Calculated properties

VW3 (space group Immm, orthorhombic) by WC -> ΔEf -0.08 eV/atom
Au4Al (space group I4/m, tetragonal) by DFT-HSE06 -> cell volume per atom 16.9 Å³/atom; vs experiment: Au4Al (P213): volume = 16.59 Å³/atom (diffraction)
SnPb2ZnSeTe3 (space group Pm) by DFT-r2SCAN -> directional harmonic mean hole mass ⟨1/mh*⟩⁻¹ 0.207 m0, maximum zone-centre phonon frequency ω_max of the modelled cell 153.2 cm-1, mixing energy relative to Pb3ZnSeTe3 and Sn3ZnSeTe3 in the Amm2 structure -1.088 meV atom⁻¹
ZnGeTe2 (space group R3m) by DFT (LDA) -> average electron effective mass 0.19 m0
NbNO (space group I41md, tetragonal) by DFT-PBEsol -> ΔEf -1.75 eV/atom
Fr2AgGaF6 (space group Fm-3m, cubic), biaxially strained by +0.75% in the (111) plane by DFT-r2SCAN -> softest optical mode frequency at q = 0 (negative if unstable) 60.46 cm-1
LuMoN3 (space group Cmcm, orthorhombic) by PET-OMAD-S (machine-learned potential) -> bulk modulus 142 GPa
ScNiAl (space group P-62m, hexagonal) by DFT-r2SCAN -> cell volume per atom 15.7 Å³/atom
ZnIn2SnAs4 (space group I-42m, tetragonal) by DFT (LDA) -> cell volume per atom 25.7 Å³/atom
Ga5AlP4Sb2 (space group Pmm2, orthorhombic) by DFT-PBEsol -> directional harmonic mean hole mass ⟨1/mh*⟩⁻¹ 0.238 m0, polycrystalline shear modulus in the Voigt-Reuss-Hill approximation 42.67 GPa, Young's modulus (Voigt–Reuss–Hill average) 106.8 GPa, ν_VRH 0.252, HV (empirical estimate) 6.443 GPa
Pb5S4Se (space group I4/mmm, tetragonal) by DFT-r2SCAN -> average electron effective mass 0.17 m0
Pd5Pb (space group R32) by AM05 -> DOS near EF (about ±0.2 eV) 0.699 states/eV per atom
Li2MgZnH6 (space group R3, rhombohedral), pressure: 3 GPa by r²SCAN+D4 -> average electronic part of the relative permittivity 4.408, polarization-averaged long-wavelength refractive index 2.099, Δn (ne − no) 0.030
Mg3HgTe4 (space group P-43m, cubic) by DFT-r2SCAN -> cell volume per atom 34.2 Å³/atom
MgRuAl (space group Pmmm, orthorhombic) by DFT-r2SCAN -> mass per unit volume 4.618 g cm⁻³, average nearest-neighbor distance ⟨dNN⟩ 2.577 Å, length of lattice vector a 2.898 Å, unit-cell edge length b 4.061 Å, lattice parameter c 4.655 Å, average distance from the Al site to its 4 nearest neighbors 2.494 Å
RbCsPtC2 (space group P3m1, trigonal) by PET-MAD-S 1.6 (machine-learned potential) -> ΔEf -0.19 eV/atom